Simulation summary

GGA-PBEsol run on rock-salt TiN (Fm-3m, #225), P = 4.5 GPa finished: a = 4.184 Å, ρ = 5.612 g cm⁻³, average nearest-neighbor distance ⟨dNN⟩ = 2.092 Å, shortest N–X distance (X in the first shell) = 2.092 Å, d_max from N to its first coordination shell = 2.092 Å, volume change = -1.443 %; vs experiment: TiN (Fm-3m) at ambient pressure: a = 4.24 Å; TiN (cubic (fcc), Fm-3m) at ambient pressure: density 5.4 g/cm³
r²SCAN run on Ta2NbN3 (R32), +1.2% biaxial strain in the (0001) plane finished: a = 5.162 Å, unit-cell edge length c = 8.619 Å, ρ = 12.45 g cm⁻³, average nearest-neighbor distance ⟨dNN⟩ = 2.234 Å, shortest N–X distance (X in the first shell) = 2.232 Å, d_max from N to its first coordination shell = 2.248 Å
GGA-PBEsol run on A7 Sb, -2% biaxial strain parallel to (0001) finished: a = 4.236 Å, unit-cell edge length c = 11.34 Å, ρ = 6.883 g cm⁻³, average nearest-neighbor distance ⟨dNN⟩ = 2.907 Å, shortest Sb–X distance (X in the first shell) = 2.907 Å, d_max from Sb to its first coordination shell = 3.296 Å; vs experiment: unstrained Sb (A7, R-3m): a = 4.307, c = 11.273 Å (299 K); unstrained Sb (R-3m): density 6.6 g/cm³ (293 K)
r²SCAN run on zinc-blende CuBr finished: a = 5.657 Å, ρ = 5.264 g cm⁻³, average nearest-neighbor distance ⟨dNN⟩ = 2.449 Å; vs experiment: a = 5.68 Å (cubic), density 5.17 g/cm³ (zincblende)
GGA-PBEsol run on CuInTe2 (I-42d, #122) finished: a = 6.182 Å, unit-cell edge length c = 12.39 Å, ρ = 6.080 g cm⁻³, average nearest-neighbor distance ⟨dNN⟩ = 2.620 Å; vs experiment: a = 6.16, c = 12.34 Å (experimental value quoted from Hahn et al.), density 6.1 g/cm³ (chalcopyrite)
GGA-PBEsol run on In (I4/mmm), +1.5% biaxial strain in the (110) plane finished: a = 3.345 Å, unit-cell edge length c = 4.558 Å, ρ = 7.486 g cm⁻³, average nearest-neighbor distance ⟨dNN⟩ = 3.242 Å, shortest In–X distance (X in the first shell) = 3.242 Å, d_max from In to its first coordination shell = 3.345 Å; vs experiment: unstrained In (distorted fcc, I4/mmm): density 7.3 g/cm³; unstrained In (face-centred tetragonal, I4/mmm): a = 4.594 Å (face-centred tetragonal cell)
GGA-PBEsol run on wurtzite AlN (P63mc), -1.2% biaxial strain in the (0001) plane finished: a = 3.083 Å, unit-cell edge length c = 5.032 Å, ρ = 3.286 g cm⁻³, average nearest-neighbor distance ⟨dNN⟩ = 1.883 Å, shortest Al–X distance (X in the first shell) = 1.883 Å, d_max from Al to its first coordination shell = 1.904 Å; vs experiment: unstrained AlN (P63mc): density 3.3 g/cm³ (ceramic, 99% purity); unstrained AlN (wurtzite, P63mc): a = 3.112 Å (300 K)
GGA-PBEsol run on Al2BAs3 (P3m1, #156) finished: a = 3.802 Å, unit-cell edge length c = 9.508 Å, ρ = 4.040 g cm⁻³, average nearest-neighbor distance ⟨dNN⟩ = 2.267 Å, shortest Al–X distance (X in the first shell) = 2.390 Å, d_max from Al to its first coordination shell = 2.467 Å
GGA-PBEsol run on B2 RuGa (Pm-3m, #221) finished: a = 2.991 Å, ρ = 10.60 g cm⁻³, average nearest-neighbor distance ⟨dNN⟩ = 2.590 Å; vs experiment: a = 3.01 Å (diffraction)
GGA-PBEsol run on AlBN2 (R3m, #160), -0.5% axial strain in the [0001] direction finished: a = 2.849 Å, unit-cell edge length c = 13.94 Å, ρ = 3.344 g cm⁻³, average nearest-neighbor distance ⟨dNN⟩ = 1.640 Å, shortest Al–X distance (X in the first shell) = 1.803 Å, d_max from Al to its first coordination shell = 1.873 Å
GGA-PBEsol run on ordered Si0.5Ge0.5 (P-6m2, #187) finished: a = 3.903 Å, unit-cell edge length c = 6.440 Å, ρ = 3.936 g cm⁻³, average nearest-neighbor distance ⟨dNN⟩ = 2.379 Å
GGA-PBEsol run on sphalerite (ZnS) finished: a = 5.351 Å, ρ = 4.224 g cm⁻³, average nearest-neighbor distance ⟨dNN⟩ = 2.317 Å, shortest S–X distance (X in the first shell) = 2.317 Å, d_max from S to its first coordination shell = 2.317 Å; vs experiment: a = 5.43 Å (zinc blende), density 4.1 g/cm³ (β (cubic), theoretical density)
GGA-PBEsol run on AlB2-type YB2, +2% axial strain in the [11-20] direction finished: a = 3.286 Å, unit-cell edge length c = 3.807 Å, ρ = 5.101 g cm⁻³, average nearest-neighbor distance ⟨dNN⟩ = 2.145 Å, shortest B–X distance (X in the first shell) = 1.875 Å, d_max from B to its first coordination shell = 1.924 Å; vs experiment: unstrained YB2 (AlB2 type, P6/mmm): a = 3.304, c = 3.846 Å, density 5.05 g/cm³ (calculated from lattice parameters)
GGA-PBEsol run on Hf2ZrTiN4 (I4/mmm) finished: a = 4.459 Å, unit-cell edge length c = 8.892 Å, ρ = 10.37 g cm⁻³, average nearest-neighbor distance ⟨dNN⟩ = 2.206 Å
GGA-PBEsol run on fluorite-type CoSi2 (Fm-3m, #225) finished: a = 5.312 Å, ρ = 5.101 g cm⁻³, average nearest-neighbor distance ⟨dNN⟩ = 2.300 Å; vs experiment: a = 5.37 Å (CaF2 type), density 4.954 g/cm³ (cubic)
GGA-PBEsol run on TiSiC2 (P-4m2), +1% biaxial strain in the (110) plane finished: a = 3.170 Å, unit-cell edge length c = 4.652 Å, ρ = 3.554 g cm⁻³, average nearest-neighbor distance ⟨dNN⟩ = 1.939 Å, shortest Si–X distance (X in the first shell) = 1.912 Å, d_max from Si to its first coordination shell = 1.912 Å
GGA-PBEsol run on Heusler HfPd2Al, P = 8 GPa finished: a = 6.260 Å, ρ = 11.33 g cm⁻³, average nearest-neighbor distance ⟨dNN⟩ = 2.710 Å, shortest Al–X distance (X in the first shell) = 2.710 Å, d_max from Al to its first coordination shell = 2.710 Å, volume change = -4.084 %; vs experiment: HfPd2Al (Fm-3m) at ambient pressure: a = 6.376 Å (polycrystal, powder XRD)
GGA-PBEsol run on MoP (P-6m2), -1% uniaxial strain along [11-20] finished: a = 3.207 Å, unit-cell edge length c = 3.178 Å, ρ = 7.496 g cm⁻³, average nearest-neighbor distance ⟨dNN⟩ = 2.433 Å, shortest Mo–X distance (X in the first shell) = 2.433 Å, d_max from Mo to its first coordination shell = 2.439 Å; vs experiment: unstrained MoP (P-6m2): density 7.34 g/cm³; unstrained MoP (hP2, P-6m2): a = 3.23 Å
GGA-PBEsol run on CuAu-ordered Ga2PAs (P-4m2), -3% biaxial strain in the (001) plane finished: a = 3.804 Å, unit-cell edge length c = 5.692 Å, ρ = 4.945 g cm⁻³, average nearest-neighbor distance ⟨dNN⟩ = 2.360 Å, shortest As–X distance (X in the first shell) = 2.407 Å, d_max from As to its first coordination shell = 2.407 Å
GGA-PBEsol run on tetragonal YC2 (I4/mmm, #139) finished: a = 3.624 Å, unit-cell edge length c = 6.150 Å, ρ = 4.644 g cm⁻³, average nearest-neighbor distance ⟨dNN⟩ = 1.675 Å; vs experiment: a = 3.66, c = 6.169 Å (tetragonal, CaC2 type), density 4.53 g/cm³ (tetragonal, theoretical)
r²SCAN run on NaN3 (R-3m, #166), +1% axial strain in the [0001] direction finished: a = 3.573 Å, unit-cell edge length c = 15.43 Å, ρ = 1.899 g cm⁻³, average nearest-neighbor distance ⟨dNN⟩ = 1.507 Å, shortest Na–X distance (X in the first shell) = 2.489 Å, d_max from Na to its first coordination shell = 2.489 Å; vs experiment: unstrained NaN3 (F5_1, trigonal, R-3m): density 1.846 g/cm³; unstrained NaN3 (NaHF2 type, R-3m): a = 3.63, c = 15.2 Å (hexagonal axes)
GGA-PBEsol run on B1 RbCl, P = 2 GPa finished: a = 6.338 Å, ρ = 3.155 g cm⁻³, average nearest-neighbor distance ⟨dNN⟩ = 3.169 Å, shortest Rb–X distance (X in the first shell) = 3.169 Å, d_max from Rb to its first coordination shell = 3.169 Å, volume change = -9.053 %; vs experiment: RbCl (Fm-3m) at ambient pressure: a = 6.54 Å; RbCl (NaCl type, Fm-3m) at ambient pressure: density 2.76 g/cm³
GGA-PBEsol run on AuAg2In (P-6m2, #187) finished: a = 3.016 Å, unit-cell edge length c = 9.231 Å, ρ = 12.05 g cm⁻³, average nearest-neighbor distance ⟨dNN⟩ = 2.870 Å
GGA-PBEsol run on CaCuO2 (P4/mmm), at 10 GPa finished: a = 3.761 Å, unit-cell edge length c = 3.025 Å, ρ = 5.263 g cm⁻³, average nearest-neighbor distance ⟨dNN⟩ = 2.014 Å, shortest Ca–X distance (X in the first shell) = 2.413 Å, d_max from Ca to its first coordination shell = 2.413 Å; vs experiment: CaCuO2 (tetragonal, P4/mmm) at ambient pressure: a = 3.85, c = 3.16 Å
GGA-PBEsol run on pyrite-type OsSe2 finished: a = 5.943 Å, ρ = 11.02 g cm⁻³, average nearest-neighbor distance ⟨dNN⟩ = 2.469 Å; vs experiment: a = 5.945 Å (pyrite type)
GGA-PBEsol run on frankdicksonite (BaF2), P = 2.5 GPa finished: a = 6.088 Å, ρ = 5.162 g cm⁻³, average nearest-neighbor distance ⟨dNN⟩ = 2.636 Å, shortest Ba–X distance (X in the first shell) = 2.636 Å, d_max from Ba to its first coordination shell = 2.636 Å, volume change = -3.653 %; vs experiment: BaF2 (fluorite type, Fm-3m) at ambient pressure: a = 6.2 Å; BaF2 (fluorite, Fm-3m) at ambient pressure: density 4.89 g/cm³ (single crystal)
GGA-PBEsol run on LiBSiO4 (I-4, #82), P = 5 GPa finished: a = 4.331 Å, unit-cell edge length c = 6.755 Å, ρ = 2.878 g cm⁻³, average nearest-neighbor distance ⟨dNN⟩ = 1.560 Å, shortest B–X distance (X in the first shell) = 1.466 Å, d_max from B to its first coordination shell = 1.466 Å; vs experiment: LiBSiO4 (I-4) at ambient pressure: a = 4.379, c = 6.778 Å (single crystal, single-crystal diffraction)
GGA-PBEsol run on MgZnO2 (P3m1), -1% biaxial strain in the (0001) plane finished: a = 3.233 Å, unit-cell edge length c = 5.182 Å, ρ = 4.309 g cm⁻³, average nearest-neighbor distance ⟨dNN⟩ = 1.964 Å, shortest Zn–X distance (X in the first shell) = 1.973 Å, d_max from Zn to its first coordination shell = 1.974 Å
GGA-PBEsol run on B2 MgAg, P = 5 GPa finished: a = 3.219 Å, ρ = 6.580 g cm⁻³, average nearest-neighbor distance ⟨dNN⟩ = 2.788 Å, shortest Ag–X distance (X in the first shell) = 2.788 Å, d_max from Ag to its first coordination shell = 2.788 Å, volume change = -5.822 %; vs experiment: MgAg (beta', Pm-3m) at ambient pressure: density 6.111 g/cm³ (single crystal, 77 K); MgAg (CsCl type (B2), Pm-3m) at ambient pressure: a = 3.305 Å
GGA-PBEsol run on HfZrTiN3 (I4mm, #107) finished: a = 3.141 Å, unit-cell edge length c = 13.32 Å, ρ = 9.089 g cm⁻³, average nearest-neighbor distance ⟨dNN⟩ = 2.167 Å
GGA-PBEsol run on epsilon-TiH2 (I4/mmm, #139), P = 7.5 GPa finished: a = 3.142 Å, unit-cell edge length c = 4.039 Å, ρ = 4.154 g cm⁻³, average nearest-neighbor distance ⟨dNN⟩ = 1.868 Å, shortest H–X distance (X in the first shell) = 1.868 Å, d_max from H to its first coordination shell = 2.222 Å; vs experiment: TiH2 (I4/mmm) at ambient pressure: a = 3.2, c = 4.27 Å (80 K); TiH2 (tetragonal, I4/mmm) at ambient pressure: density 3.9 g/cm³
r²SCAN run on gray tin (Sn), P = 0.5 GPa finished: a = 6.542 Å, ρ = 5.633 g cm⁻³, average nearest-neighbor distance ⟨dNN⟩ = 2.833 Å, shortest Sn–X distance (X in the first shell) = 2.833 Å, d_max from Sn to its first coordination shell = 2.833 Å, volume change = -1.125 %; vs experiment: Sn (Fd-3m) at ambient pressure: a = 6.49 Å (293 K, semiconducting tin); Sn (α (gray tin, diamond cubic), Fd-3m) at ambient pressure: density 5.77 g/cm³